{"compound": "Ag₂MnSi", "space_group": "Fm3̄m", "method": "DFT-PBEsol", "theoretical band gap [eV]": 0.00}
{"compound": "N₅Nb₃Ta₂", "space_group": "P6̄m2", "system": "+1.6% biaxial strain parallel to (0001)", "method": "DFT-PBEsol", "strain normal to the (0001) plane [%]": -0.567}
{"compound": "NiPt", "space_group": "R3̄m", "system": "at the lattice parameters of NiCu", "method": "DFT-PBEsol", "density of states within about 0.2 eV of the Fermi level [states/eV per atom]": 1.308, "mean Fermi velocity [10⁵ m/s]": 3.836, "spin polarisation near the Fermi level [%]": -49.14, "largest spin moment on one atom [μB]": 0.632, "lab value": "unstrained Ni0.5Pt0.5 (alloy, Fm-3m): ordered moment 0.28 μB (for Ni, magnetic diffuse neutron scattering)"}
{"compound": "Al₃As₂P", "space_group": "Cc", "method": "SCAN", "remark": "doubtful: it includes the strain energy of another functional's geometry", "energy relative to the Imm2 order [meV/atom]": -0.243}
{"compound": "GeSi₃", "space_group": "P2₁/m", "system": "at 4.5 GPa", "method": "DFT-PBE", "remark": "without LO-TO splitting", "top optical phonon [cm⁻¹]": 514, "lab value": "Si0.75Ge0.25 (diamond-type random alloy, Fd-3m): highest zone-centre phonon 502 cm⁻¹ (film, 300 K, Raman scattering)"}
{"compound": "trigonal trimagnesium diantimonide", "system": "-1.6% [0001] uniaxial strain", "method": "DFT-PBEsol", "remark": "without LO-TO splitting", "top optical phonon [cm⁻¹]": 248}
{"compound": "platinum(IV) sulfide (PtS₂)", "system": "sheet, at the lattice parameters of PtSe₂", "method": "DFT-PBE", "lowest optical phonon at the zone centre (negative if imaginary) [cm⁻¹]": 262.9}
{"compound": "As₄Li₇Nb", "space_group": "C2/c", "method": "DFT-r2SCAN", "density [g/cm³]": 3.286, "mean distance to the nearest neighbour [Å]": 2.554, "lattice constant a [Å]": 13.50, "lattice constant b [Å]": 6.113, "lattice constant c [Å]": 12.10, "β of the conventional cell [°]": 116.7}
{"compound": "Na2Hg2CS", "space_group": "P-6m2", "method": "vdW-DF-cx", "theoretical band gap [eV]": 0.00}
{"compound": "LaP₃V₅", "space_group": "Cmcm", "method": "DFT-PBE", "largest spin moment on one atom [μB]": 0.000}
{"compound": "C11b CuHf₂", "method": "DFT-PBEsol", "volume [Å³ per atom]": 18.0, "lab value": "volume 18.64 Å³/atom (diffraction)"}
{"compound": "In3GaSe3S", "space_group": "P3m1", "system": "+0.75% biaxial strain in the (0001) plane", "method": "HSE06@PBE", "theoretical smallest direct gap [eV]": 0.953}
{"compound": "Zn2SeTe", "space_group": "R3m", "system": "+1.2% biaxial strain in the (0001) plane", "method": "DFT-PBEsol", "remark": "doubtful", "strain normal to the (0001) plane [%]": -0.780}
{"compound": "AgMn₂Zn", "space_group": "P4/mmm", "method": "SevenNet-0 (machine-learned potential)", "remark": "doubtful: it relaxed to a cell whose proportions differ from the given one's by over 8%", "shear modulus (Hill average) [GPa]": 41.15, "Young's modulus (Hill average) [GPa]": 104.3, "highest zone-centre vibration of the computed cell [cm⁻¹]": 222.9}
{"compound": "SnSi3", "space_group": "Fmm2", "system": "+3% uniaxial strain along [001], other dimensions held", "method": "DFT-PBEsol", "energy relative to the unstrained cell [meV/atom]": 7.608, "uniaxial stress, positive in tension [GPa]": 3.310}
{"compound": "Nd₂O₅SeTi₂", "space_group": "P4/mmm", "method": "SevenNet-l3i5 (machine-learned potential)", "remark": "without LO-TO splitting", "top optical phonon [cm⁻¹]": 646}